Simulation summary

- LaPdSb2(100) (P4/nmm), 9.0 Å film: GGA-PBEsol surface energy per unit area 0.93 J/m²
- V3Mn2Al2 (R-3m), neutral Mn-on-Al antisite, 28-atom cell: MGGAC (remark: doubtful) DOS within ~0.4 eV of EF 0.562 states/eV per atom, largest atomic spin magnetic moment 3.448 Bohr magnetons
- Ti2N2O (Cmc21): GGA-PBEsol static relative permittivity 11.8
- LiFeO3 (P1), Mn-on-Fe substitution (site 2 of 2), 1 in 6: vdW-DF-cx (remark: not the ground state; doubtful: the moment doesn't fit the electron count, so bands are partly filled on this k-mesh) M_tot per cell 16.85 Bohr magnetons, largest atomic spin magnetic moment 2.230 Bohr magnetons
- MgSnP, film, in (10-11) orientation,, about 8 Å thick (on the ordered crystal's own axes), with Pb for the outermost Sn: HSE DOS within ~0.2 eV of EF 0.402 states/eV per atom
- Fe7InN2 (Fm-3m), Zn-on-In substitution, 1 in 4: r²SCAN cell parameter a 7.668 Å, average bond length at the dopant site (12 nearest neighbors) 2.673 Å, ΔV/V (per-atom volumes) -0.867 %
- HfZrCGe (P-6m2), Nb-on-Zr substitution, 1 in 8: HSE DOS within ~0.4 eV of EF 0.304 states/eV per atom
- Sc5Co4Sn (P4/mmm): MACE-MPA-0 (machine-learned potential) volume per atom 16.8 Å³/atom
- AuZn2Ga (P4/mmm): GGA-PBEsol bulk modulus B0 100 GPa
- Hf2MnRh, film, in (110) orientation,, about 9 Å thick, with Ir for the outermost Mn: HSE DOS within ~0.2 eV of EF 0.334 states/eV per atom
- LaIr2GaGe (P4/nmm): r²SCAN cell parameter a 4.224 Å, lattice parameter c 10.50 Å
- Ca3Mg4 (P63/m), neutral Ca self-interstitial, 28-atom cell, Mg-rich: LDA (remark: doubtful: it includes the strain energy of another functional's geometry) defect formation energy 0.70 eV
- Ni2AuIn (I-4m2): MACE-MPA-0 (machine-learned potential) formation energy per atom -0.04 eV per atom
- In3P2O8 (I-43d): r²SCAN cell parameter a 11.17 Å; vs expt.: a = 11.152 Å (293 K, diffraction)
- V6PtIn (Pm-3): HSE DOS within ~0.4 eV of EF 0.736 states/eV per atom
- Sc3Au2Cu (P4/mmm): PET-OMat-S (machine-learned potential) volume per atom 18.9 Å³/atom
- Fe2Ge (I4/mmm): HSE (remark: doubtful: it includes the strain energy of another functional's geometry) formation energy per atom 0.00 eV per atom
- MgTlO6I (P312), neutral Mg self-interstitial, 27-atom cell, from the pure elements: r²SCAN defect formation energy -3.05 eV
- MgLaPd2Ga (I-4m2), Zr substituting for La, 1 in 5: GGA-PBEsol DOS within ~0.4 eV of EF 0.573 states/eV per atom
- AgAl7 (P4/mmm), neutral Ag vacancy, 32-atom cell: r2SCAN+D3(BJ)+SOC (remark: doubtful) DOS within ~0.4 eV of EF 0.348 states/eV per atom
- BaCa2Al (P21/m): r²SCAN cell parameter a 5.347 Å, unit cell dimension b 9.144 Å, lattice parameter c 7.107 Å, volumetric mass density 2.521 g/cm^3, ⟨dNN⟩ 3.322 Å, average distance d_avg from Al to the 9 nearest atoms 3.475 Å
- ordered In0.5Ga0.5P0.75As0.25 (Cm), Pb-on-In substitution (next to 4 P), 1 in 8: r²SCAN energy of substitution 1.72 eV
- CaIr2GaSi(100) (P4/nmm), 8.2 Å film: r2SCAN+SOC surface energy per unit area 1.61 J/m²
- In4Sb3AsSn4S4 (R3m): r²SCAN volumetric mass density 5.193 g/cm^3, ⟨dNN⟩ 2.679 Å, cell parameter a 9.527 Å, lattice parameter c 18.34 Å, average distance d_avg from Sb to the 4 nearest atoms 2.884 Å, average distance d_avg from As to the 4 nearest atoms 2.754 Å